[PBE+D3(BJ)] trigonal ordered In₀.₇₅Ga₀.₂₅Te₀.₅Se₀.₅ in P3m1, uniaxial [11̄00] strain of -1%: calculated band gap = 0.3 eV
[r2SCAN meta-GGA] cubic TiTaRuAg in F4̄3m, pressure: 2 GPa: calculated band gap = 0.0 eV
[HSE06@PBE] cubic SrZrO3 in Pm-3m: calculated band gap = 5.2 eV
[GGA-PBE] PbSbAsO6 in P312: calculated band gap = 1.9 eV
[GGA-PBEsol] HfZr2NbO8 in P-4m2, -1.5% biaxial strain in the (110) plane: calculated band gap = 0.0 eV
[PBE+SOC] A-type Y₂O₃ in P3̄m1: calculated band gap = 4.2 eV; vs experimental value: Y2O3 (Ia-3): band gap = 5.5 eV
[GW (G₀W₀@PBE)] Al4Se3S in P3m1: calculated band gap = 2.1 eV
[HSE06 hybrid DFT] hexagonal BeHfSi in P6₃/mmc: calculated band gap = 0.0 eV
[r²SCAN+D3(BJ)] monoclinic Hg₃S₂Te in C2, biaxial ε∥ = +2.4%, (100) plane: calculated band gap = 0.9 eV
[GFN1-xTB (tight binding)] monoclinic NbPt₃S₆Se₂ in P2/m, biaxial ε∥ = -3%, (100) plane: calculated band gap = 0.0 eV
[GGA-PBEsol] orthorhombic CdIn₂O₄ in Imma, biaxial ε∥ = +1.5%, (001) plane (remark: doubtful: the gap is so narrow that the bands may be crossed or inverted): calculated band gap = 0.0 eV
[WC] orthorhombic Cs₂MnSe₂ in Ibam, in the Cs₂MnTe₂ lattice: calculated band gap = 1.0 eV
[GGA-PBE] ZrPtS₂Se₂, free-standing 2D crystal: calculated band gap = 0.7 eV
[GGA-PBEsol] tetragonal HfNi₂Si₂ in I4/mmm, biaxial ε∥ = +2%, (001) plane: calculated band gap = 0.0 eV
[HSE06@PBE] cubic BaZrO₃ in Pm3̄m, uniaxial [111] strain of +1%: calculated band gap = 5.0 eV; vs experimental value: unstrained BaZrO3 (perovskite, Pm-3m): band gap = 5.0 eV (powder, optical spectroscopy)
[GGA-PBE] monoclinic ordered W₀.₃₇₅Mo₀.₆₂₅N in Cm, uniaxial [001] strain of +1.5%: calculated band gap = 0.0 eV